Simulation summary

Within r2SCAN+rVV10, a (103)-oriented Hf4IrTl surface (P4/mmm) is found to have a work function of 4.31 eV.
CuAlP2S6 (R3) was studied in HSE06, where its calculated band gap equals 3.23 eV.
CuCd2GaS4 (Cm) was studied in HSE06, where its calculated smallest valence-to-conduction band separation at the same k-point equals 1.14 eV.
Zr3Ta2C5 (R-3m) was studied in the bands' velocities (r2SCAN, with PBEsol's spin-orbit correction), where its plasma energy ħω_p (r2SCAN) equals 5.12 eV.
Bi2OSe2 (P4/nmm) was studied in r2SCAN+rVV10, where its calculated density equals 8.24 g/cm3, its energy relative to competing phases equals 32 meV per atom and its cohesive energy per atom equals 3.41 eV/atom.
When ZrSnS3 (Pnma) is measured, the band gap is 1.21 eV (powder, optical measurement). Within HSE06+D3, ZrSnS3 (Pnma) is found to have a calculated band gap of 1.28 eV.
Within r2SCAN, Sc3Ni3Zn (Cmcm) is found to have a volume of 15.9 Å³/atom.
Within r2SCAN, β-MoSi2 (P6222) is found to have a r2SCAN electron-phonon coupling constant λ at a doping of 0.1 holes per atom of 0.26, a logarithmic average frequency of the Eliashberg function α²F(ω) from r2SCAN with 0.1 doped holes per atom of 30.1 meV, a r2SCAN-based critical temperature for superconductivity in anisotropic theory under p-type doping of 0.1 holes per atom of 0.0 K and a superconducting critical temperature T_c at a hole concentration of 0.1 per atom in r2SCAN of 0.0 K.
FeNbTe3 (P21/m) was studied in r2SCAN with the gap of HSE06, with independent particles, where its extinction coefficient k of the film at 365 nm equals 1.76 and its refractive index n of the film at 365 nm equals 2.59.
Ba4PtO6 (R-3c) was studied in r2SCAN, where its bulk modulus B_0 equals 86 GPa.
Within r2SCAN, a (130)-oriented Ti2Ge3Si surface (C2221) is found to have a work function of 4.21 eV.
Within the Boltzmann equation for a metal (r2SCAN, scaled by Ziman's formula, with PBEsol's spin-orbit correction), Hf3Cu4Ge2 (P-62m) is found to have a r2SCAN Ziman electron-phonon resistivity at 77 K, SOC-corrected where applicable of 10.92 μΩ·cm.
ScFeCo2 (Fm-3m) (gap: HSE06) was studied in r2SCAN, with independent particles, where its thickness needed to block 193 nm light to OD 3 equals 54 nm, its refractive index n of the film at 193 nm equals 0.80 and its extinction coefficient k of the film at 193 nm equals 2.12.
hexagonal dilithium peroxide was studied in r2SCANh, of the electrons alone, at long wavelengths, where its linear birefringence equals 0.269 and its refractive index equals 1.653.
RbIn3O5 (Pnma) was studied in r2SCANh, where its calculated smallest valence-to-conduction band separation at the same k-point equals 2.95 eV, its calculated band gap in the presence of spin-orbit coupling equals 2.93 eV, its calculated density equals 6.24 g/cm3 and its energy relative to competing phases equals -4 meV per atom.
Within r2SCAN, Ta4Ni3 (P6/mmm) is found to have a calculated density of 14.66 g/cm3, an energy relative to competing phases of 62 meV per atom, a cohesive energy per atom of 6.75 eV/atom and a density of states at the Fermi level of 0.90 per eV per atom.
PrSbTe (P4/nmm) was studied in r2SCAN+rVV10, with independent particles, where its extinction coefficient k of the film at 248 nm equals 2.74 and its refractive index n of the film at 248 nm equals 2.34.
Within r2SCAN, Y6Ga2Al (Immm) is found to have a shear modulus of 40 GPa and a tensile modulus of 98 GPa.
Cd2Mn3O8 (C2/m) was studied in Meep, on r2SCAN+U with the gap of HSE06, where its wire-grid polarizer extinction ratio at 365 nm equals 2.0 dB and its pass-axis transmittance of the wire grid at 365 nm equals 94 %.
Mn2Mo3O8 (P63mc) was studied in r2SCAN (remark: without scattering by spins), where its BTE-calculated LTC along the a axis at 300 K using r2SCAN equals 12.32 W/(m·K), its b-axis κ_l at T = 300 K obtained by solving the BTE with the r²SCAN functional equals 12.32 W/(m·K), its κ_ph ∥ c (300 K, BTE, r2SCAN) equals 6.35 W/(m·K), its r2SCAN-BTE orientationally averaged lattice thermal conductivity at 300 K in the isotopically pure limit equals 10.51 W/(m·K) and its maximum directional lattice thermal conductivity at 300 K from the Boltzmann transport equation with r2SCAN equals 12.32 W/(m·K).
CaBi4O9 (P2/c) was studied in HSE06, where its calculated smallest valence-to-conduction band separation at the same k-point equals 2.38 eV and its calculated band gap in the presence of spin-orbit coupling equals 2.10 eV.
CaMgBi (I4/mmm) was studied in r2SCAN+rVV10, for the best-conducting or the mean polarisation, where its photon energy at which the imaginary part of the interband dielectric function reaches 1 (highest-conductivity polarization or polarization average) equals 0.77 eV.
Experiment gives Ba2YCu3O7 (Pmmm) a volume of 13.24 Å³/atom (diffraction). orthorhombic yttrium barium cuprate was studied in PBEsol, where its volume equals 12.9 Å³/atom.
AsTeS3 (P21/m) (gap: HSE06, wavelength: 193, period: 100, width: 30, height: 150) was studied in r2SCAN, with independent particles, where its refractive index n of the film at 193 nm equals 1.10 and its extinction coefficient k of the film at 193 nm equals 1.67.